AuAg4 [I4/mmm], (110) surface, 6.1 Å film by HSE06 → theoretical bandgap 0.00 eV
IrPdSi2 [P21/m], (010) surface, 3.5 Å film by PBEsol → theoretical bandgap 0.00 eV
CuTa2O6 [P-1], (001) surface, 5.9 Å film by HSE06 (remark: not the ground state) → theoretical bandgap 4.16 eV [measured: bulk CuTa2O6 (phase not stated): band gap = 2.4 eV]
chalcopyrite BeGeN2(110) surface, 7.4 Å film by OFR2 → theoretical bandgap 1.85 eV [measured: bulk BeGeN2 (Pmc21): band gap = 4.9 eV (powder, diffuse reflectance)]
MnBiS2 [C2/m] by HSE06 → theoretical bandgap 0.00 eV
B4 Ca1 V1 [P6/mmm] by BEEF-vdW → theoretical bandgap 0.00 eV
C1 Cl1 O2 Pb1(110) surface [C2/m], 12.4 Å film by BLYP → theoretical bandgap 3.20 eV
Cu1 Rh1 Ti6(100) surface [I4/mmm], 6.4 Å film by LDA → theoretical bandgap 0.00 eV
MgZn3Se2S2 [Cmm2] by HSE06 → theoretical bandgap 2.90 eV
Ge2 Ni1 Y1 Zn1(100) surface [I-4m2], 8.0 Å film by HISS → theoretical bandgap 0.00 eV
Al1 Mo4 Nb5(110) surface [P4/mmm], 4.6 Å film by HSE03 → theoretical bandgap 0.00 eV
Hf1 Ni1 Si2 [P21/m] by HSE06 → theoretical bandgap 0.00 eV